DFT results

Compound	Space group	System	lab value	Theory	Remark	Result
NbTaW$_{2}$Si$_{2}$	Fmm2	-	-	MACE-MPA-0 (machine-learned potential)	-	formation enthalpy -0.40 eV atom⁻¹
Pt$_{4}$Se$_{3}$S	I$\bar{4}$2m	-	-	r²SCAN	-	calculated E$_{gap}$ 0.38 eV
ScPdAg	I4mm	on the lattice of ScAuAg	-	LDA	-	mean density of states in a window of roughly ±0.2 eV centred on E$_{F}$ 0.604 states/eV per atom; Fermi-surface average of v$_{F}$ 4.168 10⁵ m/s
TbAgTe$_{2}$	P$\bar{4}$2$_{1}$m	-	-	HSEsol	-	magnetic moment 0.00 μB per atom
Zr2AuAs4	P-4m2	-	-	PBEsol	without LO-TO splitting	ω$_{max}$(Γ) 231 cm⁻¹
Li2BeSiTe4	I-4	-	-	PBEsol	-	C$_{13}$ 29.08 GPa; C$_{33}$ 41.56 GPa; C$_{44}$ 22.06 GPa; Hill-averaged Poisson ratio 0.314; polycrystalline longitudinal elastic wave velocity v$_{l}$ 3.442 km/s; transverse acoustic velocity v$_{T}$ in polycrystalline form 1.792 km/s
Al$_{2}$S$_{2}$Te	I4$_{1}$md	-	-	r2SCAN+D4	-	m$_{e}$* 0.46 mₑ
Cd3Sc3As3Se2S	Cm	-	-	r²SCAN	-	highest Γ-point phonon frequency of the simulation cell 322.7 cm⁻¹; formation energy referenced to the R3m phases of CdScAsS and CdScAsSe -0.079 meV atom⁻¹
MnTe$_{2}$	P$\bar{3}$m1	-	MnTe2 (Pa-3): ordered moment = 4.28 μB (for Mn, at 4 K)	PBEsol+SOC	-	mean density of states in a window of roughly ±0.2 eV centred on E$_{F}$ 0.526 states/eV per atom; largest local spin magnetic moment μ$_{spin}$ 3.311 μB; maximum absolute local orbital moment 0.075 μB
TiSi$_{3}$C$_{4}$	R3m	-	-	PET-MAD-S 1.6 (machine-learned potential)	-	bulk modulus K 197 GPa
pyrochlore Lu$_{2}$Ti$_{2}$O$_{7}$	-	at p = 4.5 GPa	-	r²SCAN	-	calculated E$_{gap}$ 3.08 eV
Li$_{2}$AlBS$_{4}$	I$\bar{4}$	-	-	r²SCAN	-	volume per atom 17.4 Å3/atom
CsKH2S2	Pm	+2% biaxial strain in the (100) plane, other dimensions held	-	PBEsol	-	total energy per atom referenced to zero strain 2.184 meV atom⁻¹; ⟨σ$_{∥}$⟩ (tension positive) 0.631 GPa
HfVGe	P4/nmm	-	-	r²SCAN	-	mean density of states in a window of roughly ±0.4 eV centred on E$_{F}$ 0.421 states/eV per atom
HfVC	Pmn2$_{1}$	-	-	PET-OMat-S (machine-learned potential)	-	formation enthalpy -0.51 eV atom⁻¹
Ga$_{4}$AlSb$_{5}$	Imm2	[001]–[010] shear strain: +2.25%	Al0.2Ga0.8Sb (alloy, F-43m): band gap = 0.94 eV (300 K, cast ingot, p-type 8.6e17 to 2.8e18 cm-3, optical)	HSE06	-	calculated E$_{gap}$ 0.90 eV
Ti$_{2}$PdN	R3m	-	-	PBEsol	-	ρ$_{0λ}$ averaged over transport directions 12.36 10⁻¹⁶ Ω m²; ab-plane ρ × λ 9.637 10⁻¹⁶ Ω m²; ρ × λ parallel to the c axis 28.43 10⁻¹⁶ Ω m²; Hill-averaged Poisson ratio 0.339; polycrystalline longitudinal elastic wave velocity v$_{l}$ 6.434 km/s; transverse acoustic velocity v$_{T}$ in polycrystalline form 3.177 km/s
HgSe	Pnma	-1.5% biaxial strain in the (100) plane	unstrained HgSe (F-43m): band gap = 0.0 eV (zero-gap material)	rVV10	-	calculated E$_{gap}$ 0.00 eV
MnAl$_{2}$Te$_{4}$	I$\bar{4}$2m	[001]–[110] shear strain: +3.38%	-	HSE06	-	average distance from each atom to its closest neighbor 2.653 Å; minimum first-shell distance around Te 2.635 Å; largest Te–ligand distance in the first coordination shell 2.769 Å
Ca$_{2}$LaAl$_{9}$	R$\bar{3}$m	-	-	PET-OMat-S (machine-learned potential)	-	G$_{VRH}$ 39.21 GPa; Hill Young's modulus E$_{H}$ 97.94 GPa; C$_{11}$ 117.5 GPa; C$_{12}$ 35.04 GPa; C$_{13}$ 37.26 GPa; C$_{33}$ 132.0 GPa
MnAu2	I4/mmm	-	-	r2SCAN+SOC	-	calculated E$_{gap}$ 0.00 eV
NiRu	P4/mmm	using the NiPt cell parameters	-	r²SCAN	-	wavenumber of the lowest-lying optical phonon at the Brillouin zone centre (negative if imaginary) 154.8 cm⁻¹
Be	P6$_{3}$/mmc	-	-	SCAN+rVV10	-	mean density of states in a window of roughly ±0.2 eV centred on E$_{F}$ 0.063 states/eV per atom; polarization-averaged intraband plasma energy 5.759 eV; ω$_{p}$ (basal plane) 6.079 eV; ħω_p,c 5.058 eV; ρ$_{0λ}$ averaged over transport directions 19.68 10⁻¹⁶ Ω m²; ab-plane ρ × λ 18.22 10⁻¹⁶ Ω m²
Zn$_{2}$LaSi$_{2}$	P4/mmm	using the Mg$_{2}$LaSi$_{2}$ cell parameters	-	PBEsol	-	electron-phonon resistivity at 300 K 40.2 micro-ohm cm